formula; symmetry; case; theory; remark; result; observed
MnP-type PdSi; -; -; DFT-r2SCAN; -; "mass density 7.551 g/cm3; mean nearest-neighbour (NN) spacing 2.441 angstrom; a-axis lattice constant 5.610 angstrom; cell length b 3.441 angstrom; c-axis lattice parameter 6.130 angstrom; mean separation ⟨d⟩ between silicon and its 8 closest neighbors 2.577 angstrom"; density = 7.693 g/cm³ (MnP type, X-ray density), a = 5.65, b = 3.4, c = 6.15 Å (powder, X-ray diffraction, on the paper's own axes)
AlBN2; P3m1; -; PET-OMAD-S (machine-learned potential); -; ΔH_f -1.06 eV/atom; -
MoS2Se2W; P3m1; 4 + 4 superlattice; rev-vdW-DF2; -; ΔH_f -0.81 eV/atom; -
Mg2SSe; P4/nmm; 2 + 2 superlattice; PET-OMAD-S (machine-learned potential); -; atomic volume 18.8 Å³ per atom; -
B2NbO8Ta; Pmma; 2 + 2 superlattice; DFT-PBEsol; -; atomic volume 8.8 Å³ per atom; -
NaLiBi2Te4; Pmma; 2 + 2 superlattice; DFT-r2SCAN; doubtful: differences from other cells or methods may come from unequal k-meshes, smearings or other settings; ΔH_f -0.57 eV/atom; -
Bi2S3; -; 2D sheet, two layers, parallel, S over Bi; r2SCAN+D3(BJ); -; EA 5.21 eV; -
Hf5Nb2Ti5; Pc; 2 + 2 superlattice; DFT-PBE; -; "mass density 9.299 g/cm3; mean nearest-neighbour (NN) spacing 2.830 angstrom; a-axis lattice constant 6.695 angstrom; cell length b 7.014 angstrom; c-axis lattice parameter 10.40 angstrom; lattice parameter β (conventional cell) 105.6 deg"; -
HfS2SeTeZr; Pm; 2 + 2 superlattice; r2SCAN+D3(BJ); -; electronic density of states near the Fermi level (within about 0.4 eV) 0.162 states/eV per atom; -
TiMo2RuN2; Imm2; -; DFT-PBE; -; electronic density of states near the Fermi level (within about 0.4 eV) 0.579 states/eV per atom; -
CrN2Zr; P4/mmm; -; PET-OMat-S (machine-learned potential); -; K_0 202 GPa; -
AlBi2O6Ru; R3; 2 + 2 superlattice; DFT-PBE; -; "mass density 8.739 g/cm3; mean nearest-neighbour (NN) spacing 2.053 angstrom; a-axis lattice constant 5.554 angstrom; c-axis lattice parameter 27.40 angstrom; mean separation ⟨d⟩ between ruthenium and its 6 closest neighbors 2.066 angstrom; mean separation ⟨d⟩ between aluminum and its 6 closest neighbors 1.963 angstrom"; -
Pb; Fm-3m; -; DFT (LDA); -; "Drude plasma energy ħω_p averaged over directions 9.703 eV; orientationally averaged ρλ figure of merit 7.900 10⁻¹⁶ Ω m²"; plasma energy = 7.36 eV (Drude fit by eye to infrared optical constants)
In2SSe; -; 2D sheet, two layers, turned 180°, Se over a hollow; HSE06@PBE; -; calculated min. direct gap 1.806 eV; -
As4BaCd4Sr; P-3m1; 2 + 2 superlattice; DFT-PBEsol; doubtful: it includes the strain energy of another functional's geometry; ΔH_f -0.61 eV/atom; -
Fe2Ge2Tm; I4/mmm; -; PET-OMat-S (machine-learned potential); doubtful: it relaxed to a cell whose proportions differ from the given one's by over 8%; atomic volume 15.8 Å³ per atom; -